cesium lithium rhodium chloride (CsLi₂RhCl₆) [R3̄]
functional: HSE06
calculated minimum direct band gap: 3.800 eV

BrKO₆Pd [P312]
functional: GW (G0W0@HSE06)
calculated minimum direct band gap: 4.128 eV

tantalum oxide (Ta₂O₅) [Pmmn], uniaxially strained by +1.5% along [010]
functional: r2SCAN+rVV10
calculated minimum direct band gap: 3.444 eV
expt.: unstrained Ta2O5 (Amm2): band gap = 4.0 eV (powder, diffuse reflectance)

potassium calcium cobalt hydride (KCaCoH₆) [F4̄3m]
functional: SCAN0
calculated minimum direct band gap: 5.893 eV

sodium hafnium iodide (Na₂HfI₆) [R3̄]
functional: TASK
calculated minimum direct band gap: 3.219 eV

ordered In₀.₂₅Al₀.₇₅P₀.₅As₀.₅ [R3m], P = 4 GPa
functional: HSE06
calculated minimum direct band gap: 2.732 eV

Cd3HgZn2Se6 [P3m1], on the lattice of Cd3HgZn2S6
functional: LC-ωPBE
calculated minimum direct band gap: 6.177 eV

Cs2PdSe2 [Immm]
functional: HSE06
calculated minimum direct band gap: 2.362 eV

WMo3Te8 [Imm2], +3% biaxial strain in the (010) plane, other dimensions held
functional: GW (G0W0@r2SCAN)
calculated minimum direct band gap: 1.078 eV

zirconium titanium oxide (ZrTi₂O₆) [Cm]
functional: LDA
calculated minimum direct band gap: 2.940 eV

indium aluminum oxide (InAlO₃) [P2₁/m]
functional: HSE06
calculated minimum direct band gap: 4.202 eV

Cs2ZnGeTe4 [I-42m]
functional: HSE06
calculated minimum direct band gap: 1.961 eV

half-Heusler TiPtGe [F-43m], at 12 GPa
functional: GW (G0W0@HSE06)
calculated minimum direct band gap: 2.538 eV

cesium sodium magnesium selenide (CsNaMgSe₂) [I4̄m2]
functional: HSE12
calculated minimum direct band gap: 3.520 eV
median energy of optical excitations: 7.050 eV

ordered LiBaP₀.₅As₀.₅ [P6̄m2]
functional: HSE06
calculated minimum direct band gap: 1.612 eV
directional harmonic mean hole mass ⟨1/mh*⟩⁻¹: 0.357 m_e

barium vanadium oxide (Ba₃V₂O₈) [R3̄m], P = 8 GPa
functional: r2SCAN+SOC
calculated minimum direct band gap: 4.462 eV
expt.: Ba3V2O8 (R-3m) at ambient pressure: band gap = 3.8 eV (powder, diffuse reflectance)